Simulation summary

When Ti₃AlC (Pm3̄m) ((001)-plane biaxial strain: +2.4%) is calculated with DFT-LDA, the average volume per atom is 14.4 Å³ per atom.

When La2Ge2Se (R-3m) is calculated with hybrid DFT (HSE06), the average volume per atom is 25.8 Å³ per atom.

We ran DFT (r2SCAN) on Ga3AlNAs3 (Pm) and found that its average volume per atom is 19.2 Å³ per atom.

When Al₂PAs (P4̄m2) is calculated with DFT (PBEsol), the average volume per atom is 21.6 Å³ per atom.

We ran hybrid DFT (HSE06) on Au2InSn (R3m) and found that its average volume per atom is 23.2 Å³ per atom.

We ran AM05 on V₂Ir₃ (I4/mmm) and found that its average volume per atom is 13.8 Å³ per atom.

We ran PET-OMat-S (machine-learned potential) on Cs₂P₂SO₅ (Imm2) ((001)-plane biaxial strain: -1%) and found that its average volume per atom is 25.1 Å³ per atom.

When Hf₃TiO₈ (I4̄2m) is calculated with hybrid DFT (HSE06), the average volume per atom is 10.9 Å³ per atom.

We ran DFT (r2SCAN) on Hg4S3Se (I4/mmm) and found that its average volume per atom is 21.7 Å³ per atom.

We ran PET-OMAD-S (machine-learned potential) on MgAg2Cu (I4/mmm) (-2.4% biaxial strain in the (110) plane) and found that its average volume per atom is 15.2 Å³ per atom.

We ran DFT (r2SCAN) on Sn₃Te (P4/mmm) and found that its average volume per atom is 30.0 Å³ per atom.

We ran DFT (PBEsol) on PbHfO₃ (R3m) and found that its average volume per atom is 14.2 Å³ per atom. Experiment gives PbHfO3 (Pbam) a volume of 13.97 Å³/atom (diffraction).

We ran SCAN+rVV10 on Sb₄Se₄TeS (P2/m) and found that its average volume per atom is 27.6 Å³ per atom.

When ZrTe (P-6m2) (-0.75% uniaxial strain along [11-20]) is calculated with DFT (r2SCAN), the average volume per atom is 24.2 Å³ per atom. Experimentally, unstrained ZrTe (P-6m2) has a volume of 23.63 Å³/atom (diffraction).

We ran hybrid DFT (HSE06) on Li2ZnSnS2Se2 (C2) and found that its average volume per atom is 22.8 Å³ per atom.

We ran PET-OMat-S (machine-learned potential) on Ca₂Ni (I4/mcm) and found that its average volume per atom is 25.7 Å³ per atom.